Calculated properties

LaLuBi in I4/mmm
functional: r2SCAN+rVV10
atomic volume: 31.2 Å³/atom

NH2Se2Br2 in P-1
functional: r2SCAN+D4
atomic volume: 22.1 Å³/atom

tetragonal TiFe3Co4 in No. 123
functional: r2SCAN meta-GGA
atomic volume: 11.9 Å³/atom

tetragonal MnVO3 in No. 141
functional: r2SCAN+U
atomic volume: 14.8 Å³/atom

tetragonal AgHgSBr in No. 123
functional: r2SCAN+rVV10
atomic volume: 26.4 Å³/atom
measured: AgHgSBr (Pmma): volume 26.49 Å³/atom (diffraction)

rhombohedral KFeS2 in No. 167
functional: r2SCAN meta-GGA
atomic volume: 25.2 Å³/atom
measured: KFeS2 (C2/c): volume 24.80 Å³/atom (diffraction)

CaCoF5 in C2/c
functional: r2SCAN+U
atomic volume: 14.2 Å³/atom

CsCl-type TmTl
functional: DFT (PBE)
atomic volume: 26.6 Å³/atom
measured: volume 24.72 Å³/atom (diffraction)